First-principles data

TaRuCo2 (I4/mmm), (100) surface, 9.2 Å film by r²SCAN → surface energy per unit area 3.20 J m⁻²
monoclinic TiSn₃S₆Se₂ (C2), neutral S-on-Sn antisite defect (next to 4 S and 2 Se), 24-site supercell by r²SCAN → mean radial displacement of the defect's first coordination shell (positive outward) -0.004 Å, maximum change in position of a host atom 0.261 Å
triclinic Ir₃Zn₇ (P1̄), Hg at the Zn position (site 4 of 4), 1-in-21 replacement by vdW-DF-cx → density of states within about 0.4 eV of the Fermi energy 0.305 states/eV per atom
orthorhombic PbO₂ (Pnma) by MACE-MPA-0 (machine-learned potential) → V/N 13.9 Å³/atom [experiment: PbO2 (P42/mnm): volume = 13.88 Å³/atom (diffraction)]
Pd2NiAu3Sn6 (C2/m), (110) surface, 12.1 Å film by r²SCAN → average nearest-neighbor distance 2.665 Å, film thickness t from the outermost nuclear positions 11.25 Å, minimum atomic pair distance r_min 2.560 Å
monoclinic Ta₅Cu (C2/m), (1 1 0) facet, 12.8 Å thick layer by HSE → work function Φ 3.84 eV
monoclinic NiCu₈Al₃ (C2) by vdW-DF2 → density of states within about 0.4 eV of the Fermi energy 0.338 states/eV per atom
rhombohedral Sc₄Au₃Sn (R3̄m), (101̄0) facet, 4.2 Å thick layer by GGA-PBEsol → surface energy per unit area 1.34 J m⁻²
monoclinic RhCu₂Zn₅ (C2/m), neutral Zn vacancy (next to 4 Rh and 8 Zn), 32 atoms per supercell, pure elements as reference by r²SCAN → ΔE_f 0.84 eV
tetragonal Ag₅ZnIn (P4/mmm) by r2SCAN+SOC → density of states within about 0.4 eV of the Fermi energy 0.327 states/eV per atom
Ag2SiTe3 (Cc) by GGA-PBEsol → calculated width of the largest electronic gap close to E_F 0.248 eV, calculated HOMO-LUMO energy gap ΔE_HL 0.248 eV
Y3PbC (Pm-3m) by WC → V/N 22.9 Å³/atom